crystal, space group, method, result, measured
CmTeCl, P4/nmm, r2SCAN+rVV10 shifted to the HSE06 gap, RI (long-wavelength limit) 2.93; ion-clamped dielectric constant 8.58; n(589 nm) 3.49; birefringence in the long-wavelength limit 0.206; birefringence Δn at 589 nm 0.355; energy at which direct absorption first reaches 1 per micrometre 1.24 eV, -
K2PuAs2O6, C2/m, r2SCAN shifted to the HSE06 gap, RI (long-wavelength limit) 1.80; ion-clamped dielectric constant 3.24; n(589 nm) 1.85; birefringence in the long-wavelength limit 0.147; birefringence Δn at 589 nm 0.179; Abbe number 19, -
Tl2WF6, P21/c, r2SCAN+U shifted to the HSE06 gap, RI (long-wavelength limit) 1.75; ion-clamped dielectric constant 3.07; n(589 nm) 1.80; birefringence in the long-wavelength limit 0.029; birefringence Δn at 589 nm 0.036; energy at which direct absorption first reaches 1 per micrometre 3.37 eV, -
Co2As2O5, P-1, r2SCAN+U shifted to the HSE06 gap, RI (long-wavelength limit) 1.97; ion-clamped dielectric constant 3.86; n(589 nm) 2.01; birefringence in the long-wavelength limit 0.045; birefringence Δn at 589 nm 0.051; Abbe number 28, -
Cs2Rb2RhO4, C2/m, r2SCAN shifted to the HSE06 gap, RI (long-wavelength limit) 1.96; ion-clamped dielectric constant 3.85; n(589 nm) 2.09; birefringence in the long-wavelength limit 0.361; birefringence Δn at 589 nm 0.505; energy at which direct absorption first reaches 1 per micrometre 2.53 eV, -
2H-WS2, P6_3/mmc, r2SCAN+rVV10 shifted to the HSE06 gap, RI (long-wavelength limit) 3.30; ion-clamped dielectric constant 10.9; n(589 nm) 3.86; birefringence in the long-wavelength limit 0.705; birefringence Δn at 589 nm 1.249; energy at which direct absorption first reaches 1 per micrometre 2.25 eV, "refractive index = 3.75 (at 1550 nm, in the basal plane, spectroscopic ellipsometry), size of the birefringence = 1.31 (roughly, optically negative, for light of 1,550 nm, by spectroscopic ellipsometry, on exfoliated multilayer flakes); WS2 (3R, R3m): electronic permittivity = 19 (in the basal plane, 298 K, derived from reflectance at 0.83 um)"
LaEuCuO4, I4mm, r2SCAN shifted to the HSE06 gap, RI (long-wavelength limit) 2.28; ion-clamped dielectric constant 5.22; n(589 nm) 2.44; birefringence in the long-wavelength limit 0.376; birefringence Δn at 589 nm 0.520; energy at which direct absorption first reaches 1 per micrometre 2.79 eV, -
C9H10N4S2, P-1, r2SCAN+rVV10 shifted to the HSE06 gap, RI (long-wavelength limit) 1.82; ion-clamped dielectric constant 3.33; n(589 nm) 1.87; birefringence in the long-wavelength limit 0.191; birefringence Δn at 589 nm 0.207; Abbe number 24, -